compound  space group  lab value  method  remark  calculated band gap [eV]
half-Heusler NiScSb  -  band gap = 0.38 eV (Arrhenius fit of resistivity)  HSE06  -  0.40
V2Mg2CuO8  P21/c  -  HSE06  -  3.59
Ge3P4  P-43m  -  HSE06  -  0.77
In2CuAgTe2S2  C2  -  HSE06  -  0.92
GaLiTeS  Pna21  -  HSE06  -  3.10
Ga4GeSb2Te  I-4  -  HSE06  -  0.99
La3Ga5ZrO14  P321  -  r2SCAN  -  4.52
InSbTe3  Cmc21  -  HSE06  -  1.03
AgMg8  Cmcm  -  r2SCAN  -  0.00
gadolinium chromium borate (GdCr3(BO3)4)  R32  -  r2SCAN  -  2.83
GdSbTe3  Pnma  -  HSE06  -  1.02
Co2TaB3  Pnma  -  r2SCAN  -  0.00
InSiS3  R-3  -  DD-RSH-CAM with spin-orbit coupling  -  2.57
Mg4CdSe5  Cmc21  -  DD-RSH-CAM with spin-orbit coupling  -  3.87
dicalcium lead tetraoxide (Ca2PbO4)  Pbam  band gap = 2.94 eV (orthorhombic, powder)  an optimally tuned hybrid with spin-orbit coupling  -  3.25
MoCaN3  C2/m  -  G0W0 with spin-orbit coupling  -  1.72
B3 aluminium antimonide  -  band gap = 1.6 eV (zincblende, 0 K)  HSEsol  -  1.68
BeCdSe2  Pna21  -  HSE06  -  2.87
In4BaTe7  Pc  -  G0W0 with spin-orbit coupling  -  1.93
AgAl3As2Te2  P-4m2  -  TASK  -  1.77
ZnCd2S3  Cc  -  HSE06  -  2.44
Zn2Ge2As3P  C2  -  HSE06  -  1.35
gallium orthovanadate (GaVO4)  Cmcm  -  HSE06  -  4.88
Fe2HoSi2  I4/mmm  -  r2SCAN  4f levels left out  0.00
W2P3  C2/m  -  r2SCAN  -  0.00
cubic perovskite BaNbO3  Pm-3m  -  r2SCAN  -  0.00
CdMg3O4  Pmn21  -  HSE06  -  3.75
VBi3O7  P-1  -  DD-RSH-CAM with spin-orbit coupling  -  4.38
ZnBaPF  P4/nmm  -  HSE06  -  1.22
Pb2TeS  R-3m  -  HSE06  -  0.98
Ba2V2O7  P-1  band gap = 3.09 eV (powder, UV-visible absorption edge)  r2SCANh  -  4.90
MoLi3O4  I-42m  -  DD-RSH-CAM with spin-orbit coupling  -  2.73